Computed values

Crystal & Symmetry & Case & Method & Remark & Result & experiment \\
\hline
YSn3 & Fm-3m & at 3 GPa & r2SCAN+D3(BJ)+SOC & doubtful & Fermi-surface average of v_F 6.217 10⁵ m/s & - \\
KLaZr2O6 & Amm2 & - & MACE-MPA-0 (machine-learned potential) & - & lowest ω_opt(Γ) (< 0 if imaginary) -34.89 cm⁻¹ & - \\
rock-salt NbC & Fm-3m & -0.8% biaxial strain in the (001) plane & SevenNet-0 (machine-learned potential) & - & cell volume per atom 11 Å³/atom & unstrained NbC (Fm-3m): volume 11.16 Å³/atom (diffraction) \\
ScAl2 & Fd-3m, #227 & on the lattice of YAl2 & PBE & - & average nearest-neighbor distance ⟨d_NN⟩ 2.944 Å; average distance from the Sc site to its 16 nearest neighbors 3.301 Å & - \\
NiAg2Al3 & P4/mmm & -1.5% biaxial strain in the (001) plane & RPBE & - & electronic DOS in a window of about ±0.2 eV centered on the Fermi energy 0.309 states/eV per atom & - \\
Na2Te & P63/mmc, #194 & - & MACE-MPA-0 (machine-learned potential) & - & cell volume per atom 28 Å³/atom & Na2Te (Fm-3m): volume 32.42 Å³/atom (diffraction) \\
L12 Ni3Fe & Pm-3m, #221 & on the lattice of Ni3Al & r²SCAN & - & net magnetization 1.3 μB/atom & unstrained Fe0.25Ni0.75 (Pm-3m): saturation moment per atom 1.22 μB (single crystal, 300 K, atomically ordered, volume magnetization) \\
willemite-II Si3N4 & - & at 8 GPa & MS2 & - & theoretical band gap 4.6 eV & Si3N4 (γ, spinel, Fd-3m) at ambient pressure: band gap 5.05 eV (direct) \\
CaCeFe2O6 & R32 & at 2 GPa & PBE & - & electronic DOS in a window of about ±0.2 eV centered on the Fermi energy 0.800 states/eV per atom; spin polarization P close to the Fermi level -67.96 %; largest on-site spin moment 2.493 Bohr magnetons & - \\
Sc4CuAgAl2 & P4/mmm, #123 & - & MACE-MPA-0 (machine-learned potential) & - & bulk modulus 71 GPa & - \\
Pb2CGe & P-4m2, #115 & - & PBE & - & ρ_calc 7.944 g/cm3; average nearest-neighbor distance ⟨d_NN⟩ 2.494 Å; a 4.049 Å; length of lattice vector c 6.363 Å; average distance from the Pb site to its 2 nearest neighbors 2.404 Å & - \\
t-ZrO2 & - & at 1.5 GPa & PBEsol & - & a 3.579 Å; length of lattice vector c 5.156 Å; ρ_calc 6.194 g/cm3; average nearest-neighbor distance ⟨d_NN⟩ 2.076 Å; shortest bond length from O to its first coordination sphere 2.076 Å; largest O–ligand distance in the first coordination shell 2.076 Å & ZrO2 (P42/nmc) at ambient pressure: a = 3.599, c = 5.159 Å (powder X-ray diffraction); ZrO2 (tetragonal, P42/nmc) at ambient pressure: density 6.1 g/cm³ (high-temperature form) \\
HfTiSi4 & Amm2, #38 & +2.4% uniaxial strain along [100], other dimensions held & PBEsol & - & electronic DOS in a window of about ±0.2 eV centered on the Fermi energy 0.245 states/eV per atom; strain energy per atom 7.652 meV atom⁻¹; tension-positive uniaxial stress 6.928 GPa & - \\
K2TaNbO6 & P4/mmm & +2.4% uniaxial strain along [001], other dimensions held & HSE06 & - & theoretical band gap 2.7 eV & unstrained KTa0.5Nb0.5O3 (alloy): band gap 3.6 eV \\
wurtzite AlP & P63mc, #186 & - & PBE & - & cell volume per atom 21 Å³/atom & - \\
Fe2Pt3Pd3 & P-4m2 & - & PBEsol & - & electronic DOS in a window of about ±0.2 eV centered on the Fermi energy 1.032 states/eV per atom; spin polarization P close to the Fermi level -36.30 %; largest on-site spin moment 3.224 Bohr magnetons & - \\
RuCoNiSi6 & P3m1, #156 & - & PET-OMat-S (machine-learned potential) & without LO-TO splitting & highest-frequency Γ mode without LO–TO splitting 361 cm⁻¹ & - \\
SrCaCd4Bi4 & P2/m & +3% biaxial strain in the (001) plane & r²SCAN & doubtful: the average over energy may be far from the value at the Fermi level itself, and can even change the other way & electronic DOS in a window of about ±0.2 eV centered on the Fermi energy 0.026 states/eV per atom & - \\
GaAlPSb & Pmm2 & - & LDA & - & cell volume per atom 24 Å³/atom & - \\
Mn3SSe2 & C2/m, #12 & - & PBEsol & - & hole effective mass (harmonic mean over directions) 0.229 m₀; largest on-site spin moment 4.072 Bohr magnetons & - \\
HfTiMo2Si4 & Pmm2, #25 & - & PBE & - & theoretical band gap 0.0 eV & - \\
NbWS2Se2 & P3m1 & -1.6% biaxial strain in the (0001) plane & PBE+D3(BJ) & - & out-of-plane strain ε_⊥ for the (0001) orientation 0.449 % & - \\
MgZnO2 & P3m1, #156 & +2% uniaxial strain along [0001] & HSE03 & - & theoretical band gap 3.0 eV & MgZnO2 (alloy, P63mc): band gap 4.5 eV (film) \\
CdI2 & R-3m, #166 & - & r2SCAN+rVV10 & - & cell volume per atom 36 Å³/atom & CdI2 (P3m1): volume 35.47 Å³/atom (diffraction) \\
CdS & P63mc, #186 & - & PBEsol & without LO-TO splitting & highest-frequency Γ mode without LO–TO splitting 296 cm⁻¹ & CdS (F-43m): highest zone-centre phonon 246 cm⁻¹ (film, 4.1 nm, 100 K, in situ resonant Raman) \\
CsRbSnCl6 & F-43m, #216 & - & SevenNet-l3i5 (machine-learned potential) & - & modulus of rigidity (Hill average) 4.40 GPa; polycrystalline Young's modulus (Hill) 11.42 GPa; elastic stiffness coefficient c11 13.72 GPa; elastic stiffness coefficient c12 7.31 GPa; elastic stiffness coefficient c44 5.43 GPa; polycrystalline Poisson's ratio ν (Hill average) 0.298 & - \\
Co5Ni & P2/m & +0.75% biaxial strain in the (001) plane & EAM (force field) & - & cell volume per atom 12 Å³/atom & - \\
Pb3F5I & Cmc21, #36 & +2.4% shear strain between [010] and [100] & LDA & - & theoretical minimum direct band gap 3.330 eV & - \\
Sc2InN3 & P-3m1, #164 & +2% biaxial strain in the (10-10) plane & r²SCAN & without LO-TO splitting & highest-frequency Γ mode without LO–TO splitting 631 cm⁻¹ & - \\
Fe3NiB4 & Pmn21 & - & PBEsol & - & cell volume per atom 8 Å³/atom & - \\
GeSi3O8 & Immm & +4.5% shear strain between [010] and [100] & PBEsol & without LO-TO splitting & highest-frequency Γ mode without LO–TO splitting 907 cm⁻¹ & - \\
TiIrCo2Si4 & Pm, #6 & at 4 GPa & SCAN & - & electronic DOS in a window of about ±0.2 eV centered on the Fermi energy 0.639 states/eV per atom & - \\